Calculated properties

Within HSE06, cubic SrB₆ in No. 221 is found to have a computed energy band gap of 0.46 eV. In the lab, it shows a band gap of 1.15 eV (cubic hexaboride, single crystal, ARPES).

A two-dimensional (2D) nanosheet of monoclinic Ga₆In₂Se₇S in No. 8 (layer count 1) was studied in HSE06+D3, where its computed energy band gap equals 2.67 eV.

triclinic RaBr₄ in No. 2 was studied in r2SCANh, where its computed energy band gap equals 2.86 eV.

triclinic GaAl₃Te₁₀ in No. 1 was studied in TASK, where its computed energy band gap equals 1.41 eV.

LaIrSbO in P4/nmm was studied in HSE06, where its computed energy band gap equals 0.00 eV.

cubic AcCsCl₄ in No. 227 was studied in N12, where its computed energy band gap equals 3.74 eV.

Cd3ZnS2Se2 in Amm2 was studied in HSE06, where its computed energy band gap equals 0.93 eV.

Within r2SCAN, Ba2MgSn2 in C2/m is found to have a computed energy band gap of 0.00 eV.

Within WC, the (110) surface of V8Ru in I4/mmm (18.8 Å film) is found to have a computed energy band gap of 0.00 eV.

Within HSE06, the tetragonal RbCsBr₂F₂(100) surface in No. 107 (film 4.2 angstroms in thickness) is found to have a computed energy band gap of 3.86 eV.

Within HSE06, the rhombohedral Y₃N₂(112̄0) surface in No. 166 (film 6.9 angstroms in thickness) is found to have a computed energy band gap of 0.00 eV.

Within r2SCAN, Ca4Se3 in R-3m is found to have a computed energy band gap of 0.00 eV.

A two-dimensional (2D) nanosheet of trigonal ScSiTe₃ in No. 162 (N = 2 layers) was studied in N12, where its computed energy band gap equals 0.55 eV.

Within CAM-B3LYP, tetragonal Cd₃SnSe₄ in No. 121 is found to have a computed energy band gap of 3.87 eV.

Within HISS, triclinic IrSc₂Lu₄O₁₂ in No. 1 is found to have a computed energy band gap of 2.84 eV.

L21 GaNi₂Ta was studied in r2SCAN+rVV10, where its computed energy band gap equals 0.00 eV.

the tetragonal Y₂CaO₂(100) surface in No. 139 (film 5.8 angstroms in thickness) was studied in HSE06, where its computed energy band gap equals 0.00 eV.

A (100) film of MgYAl4 (about 9 Å thick ({11-20} on the underlying hexagonal axes), with Ag for the outermost Mg) was studied in HSE06, where its computed energy band gap equals 0.00 eV.

the hexagonal BiMg₅(101̄0) surface in No. 189 (film 14.4 angstroms in thickness) was studied in HSE06, where its computed energy band gap equals 0.00 eV.

Within PBEsol, the cubic ZnPdZrMg(110) surface in No. 216 (film 18.3 angstroms in thickness) is found to have a computed energy band gap of 0.00 eV.

Within HSE06, the orthorhombic Mo₂TaTi(010) surface in No. 63 (film 8.9 angstroms in thickness) is found to have a computed energy band gap of 0.00 eV.

Within PBEsol, the orthorhombic Ru₅Nb(100) surface in No. 65 (film 3.8 angstroms in thickness) is found to have a computed energy band gap of 0.00 eV.

Within HSE06, monoclinic Sn₃AgNi₃ in No. 8 is found to have a computed energy band gap of 0.00 eV.

The (100) surface of Mo3CoNi2Si3 in Imm2 (7.4 Å film) was studied in HSE12, where its computed energy band gap equals 0.00 eV.

monoclinic Hf₆N₅ in No. 12 was studied in OFR2, where its computed energy band gap equals 0.00 eV.

Within HISS, the orthorhombic Hg₂CdSe₂Te(100) surface in No. 36 (film 13.2 angstroms in thickness) is found to have a computed energy band gap of 1.68 eV.

the cubic SnCu₃(111) surface in No. 221 (film 6.6 angstroms in thickness) was studied in HSE06, where its computed energy band gap equals 0.00 eV. In the lab, bulk SnCu3 (Cmcm) shows a band gap of 0 eV (metallic, no gap).

the trigonal AlNi₄Hf₂Mg(101̄0) surface in No. 164 (film 3.6 angstroms in thickness) was studied in r2SCAN, where its computed energy band gap equals 0.00 eV.

Within B3LYP, K2CdGeSeS3 in Cm is found to have a computed energy band gap of 3.82 eV.

Within r2SCAN, orthorhombic TiTa₄Hf₃Si₄ in No. 38 is found to have a computed energy band gap of 0.00 eV.

Within HSE06, NaAuSe2 in P21/c is found to have a computed energy band gap of 1.68 eV.

Within HSE06, antiperovskite TlTi₃C is found to have a computed energy band gap of 0.00 eV.